Simulation summary

SmInS3 in P21/m by HSE06+D3 -> cell volume per atom 21.5 Å³/atom
delafossite silver iron oxide in R-3m by r2SCAN+U -> cell volume per atom 12.5 Å³/atom [observed: volume = 12.39 Å³/atom (diffraction)]
Ti3Ru3AsP2 in P3 by DFT-r2SCAN -> cell volume per atom 14.1 Å³/atom
La3CuO6 in P2/m by r2SCAN+U -> cell volume per atom 14.9 Å³/atom
Mo4C15O4N3Cl8 in Amm2 by r2SCAN+rVV10 -> cell volume per atom 13.9 Å³/atom
ScNbN2 in P21/m by DFT-r2SCAN -> cell volume per atom 10.9 Å³/atom
RbZnBrCl2 in Pnma by DFT-r2SCAN -> cell volume per atom 30.4 Å³/atom
Y2CS in Fd-3m by DFT-HSE06 -> cell volume per atom 18.9 Å³/atom
Sc3Re2Ge3 in P63/mcm by DFT-r2SCAN -> cell volume per atom 17.0 Å³/atom
Zn3MnO4 in I-42m by r2SCAN+U -> cell volume per atom 12.2 Å³/atom
K3NaSn in I-43m by DFT-r2SCAN -> cell volume per atom 56.5 Å³/atom
Ca2Pt3O8 in R-3m by DFT-r2SCAN -> cell volume per atom 13.2 Å³/atom [observed: volume = 13.13 Å³/atom (diffraction)]
ReAsSe in Pmn21 by r2SCAN+rVV10 -> cell volume per atom 17.7 Å³/atom
GaAl2C in P3m1 by DFT-r2SCAN -> cell volume per atom 13.9 Å³/atom
Sc2O in Fd-3m by DFT-r2SCAN -> cell volume per atom 15.5 Å³/atom
V3Mo2Tc3 in Pmmm by revTPSS -> cell volume per atom 14.0 Å³/atom